According to DD-r²SCANH, ZnAl2SnAs4 [I-42m] has a theoretical band gap of 1.7 eV.
At the DFT-r2SCAN level, RbScO2 [P63/mmc] (+1% uniaxial strain along [1-100]) shows a theoretical band gap of 4.0 eV.
At the PBE0 level, Li2LaAlO4 [I-42m] shows a theoretical band gap of 7.3 eV.
At the MS1 level, Zr2CrIr [Cmmm] shows a theoretical band gap of 0.0 eV.
According to WC, CoGe2 [I4/mcm] has a theoretical band gap of 0.0 eV. In the lab, CoGe2 (phase not stated) shows a band gap of 0 eV (metallic, no gap).
According to OFR2, RbNaCaH4 [I4mm] has a theoretical band gap of 3.2 eV.
At the DFT-HSE06 level, CaTaVO6 [Cm] shows a theoretical band gap of 4.2 eV.
According to DFT-HSE06, chalcopyrite CuBS2 has a theoretical band gap of 2.8 eV. When it is measured, the optical gap is 3.61 eV (at an unstated temperature, by diffuse reflectance, on a powder).
At the DFT-HSE06 level, La2Pd2GeAs [P-6m2] (at 2 GPa) shows a theoretical band gap of 0.0 eV.
At the DFT-HSE06 level, Mg2Cd5STe6 [R3m] (-1.2% isotropic strain within the (0001) plane) shows a theoretical band gap of 1.3 eV.
At the r²SCANh level, LuAgSSe [R-3m] shows a theoretical band gap of 2.4 eV.
According to HSE12, ordered In0.5Al0.5Se [Pnma] has a theoretical band gap of 1.5 eV.
According to DFT-r2SCAN, CaPbCdO2Br2 [Cm] has a theoretical band gap of 3.3 eV.
According to DFT-HSE06, ZnAl2Se4 [I-42m] has a theoretical band gap of 3.1 eV. Experiment gives ZnAl2Se4 (I-4) a band gap of 3.52 eV (13 K, optical energy gap).
According to AM05, KRb3Pt2H4 [P-4m2] (uniaxially strained by -2.4% along [100], zero transverse strain) has a theoretical band gap of 1.8 eV.
According to rev-vdW-DF2, Y2HfO3 [I4/mmm] has a theoretical band gap of 0.0 eV.